DFT results

Q: What does DFT (PBEsol) give for a sheet of PbO?
A: The electron affinity is 2.09 eV.

Task: estimate the rev-vdW-DF2 result for PbGePBr in Pmn21, #31 (under biaxial strain of -2% in the (010) plane).
Answer: a-axis length 3.793 angstrom, cell length b 11.66 angstrom, cell parameter along the c axis 4.527 angstrom, calculated density 6.483 g/cc, average nearest-neighbor distance 2.652 angstrom and minimum first-shell coordination distance d_min of P 2.382 angstrom

Q: What does DFT (PBE) give for CdZnTe2 in P-4m2, #115 (remark: doubtful)?
A: The static dielectric constant ε_0 is 12.7.

Task: estimate the PET-OMAD-S (machine-learned potential) result for Al3B5C in Amm2, #38 (under biaxial strain of -1.5% in the (001) plane).
Answer: average volume per atom 8.2 Å^3/atom

Task: estimate the MACE-MPA-0 (machine-learned potential) result for ScInSi2O7 in C2, #5 (uniaxial ε_[010] = +3%, ε_⊥ = 0).
Answer: energy relative to the unstrained structure 7.337 meV/atom and stress along the uniaxial loading direction (positive for tension) 6.343 GPa

Task: estimate the DFT (PBEsol) result for YSc2InN4 in I4/mmm (+0.75% uniaxial strain along [100]).
Answer: lowest zone-center optical phonon frequency (negative if imaginary) 127.8 cm^-1

Task: estimate the HSE06 hybrid DFT result for NaCuH2S2 in Pccm.
Answer: calculated bandgap energy 2.98 eV

Q: What does DFT (PBEsol) give for Sc4AlN5 in I4/m, #87?
A: The average volume per atom is 10.6 Å^3/atom.

Task: estimate the DFT (PBEsol) result for TiOTe in P3m1, #156.
Answer: calculated density 5.726 g/cc, average nearest-neighbor distance 2.258 angstrom, a-axis length 3.293 angstrom, cell parameter along the c axis 5.912 angstrom and mean distance between the titanium site and the 6 closest atoms 2.387 angstrom

Task: estimate the DFT (PBE) result for InLiO in C2/m (at 8 GPa).
Answer: electronic density of states near the Fermi level (within about 0.4 eV) 0.137 states/eV per atom

Task: estimate the PBE+D3(BJ) result for Ta2SiS2 in R-3m (-1.5% biaxial strain in the (0001) plane).
Answer: electronic density of states near the Fermi level (within about 0.2 eV) 0.425 states/eV per atom, energy relative to the unstrained structure 5.253 meV/atom and mean in-plane normal stress in the tension-positive convention -2.816 GPa

Q: What does PET-OMat-S (machine-learned potential) give for CuGeP2 in I-42d, #122?
A: The elastic stiffness coefficient c44 is 31.34 GPa.

Task: estimate the PBE+D3(BJ) result for AlBP2 in P-6m2, #187 (remark: doubtful).
Answer: cell parameter along the c axis 6.782 angstrom

Q: What does Stillinger-Weber (force field) give for Hg3S2Se in Cc, #9?
A: The incompressibility is 62 GPa.

Task: estimate the r2SCAN meta-GGA result for zinc-blende GaSb.
Answer: average volume per atom 28.8 Å^3/atom

Q: What does r2SCAN meta-GGA give for Al2Sc2InGa2N7 in Imm2, #44?
A: The directionally averaged hole effective mass (harmonic mean) is 0.521 m₀.

Task: estimate the CHGNet 0.3.0 (machine-learned potential) result for CrN in I4/mmm, #139 (under biaxial strain of -4.5% in the (001) plane).
Answer: average volume per atom 8.7 Å^3/atom
Experiment gives unstrained CrN (Fm-3m) a volume of 8.92 Å³/atom (diffraction).

Q: What does MACE-MPA-0 (machine-learned potential) give for HfZr2NbO8 in I-4 (remark: without LO-TO splitting)?
A: The highest phonon wavenumber at q = 0 (without LO–TO splitting) is 651 cm^-1.

Task: estimate the r2SCAN+rVV10 result for WPtS2Se2 in C2/m, #12 (under 3 GPa pressure).
Answer: average volume per atom 19.3 Å^3/atom

Task: estimate the revPBE result for spinel CdIn2O4 in Fd-3m (+1.6% biaxial strain in the (001) plane).
Answer: calculated E_g (direct) 0.991 eV

Task: estimate the HSEsol result for a sheet of InGaS2 (strained +2% along both in-plane axes) (remark: doubtful).
Answer: ionization potential (IP) 6.74 eV

Task: estimate the r2SCAN+D3(BJ)-ATM result for Ga2Al2PAs3 in P-4m2, #115 (under biaxial strain of -1% in the (001) plane).
Answer: calculated bandgap energy 1.49 eV

Q: What does rev-vdW-DF2 give for Mo2SSe3 in P-6m2, #187 (remark: doubtful: it includes the strain energy of another functional's geometry)?
A: The heat of formation is -0.71 eV per atom.

Task: estimate the DFT (PBEsol) result for FePdB in Ima2, #46.
Answer: heat of formation -0.11 eV per atom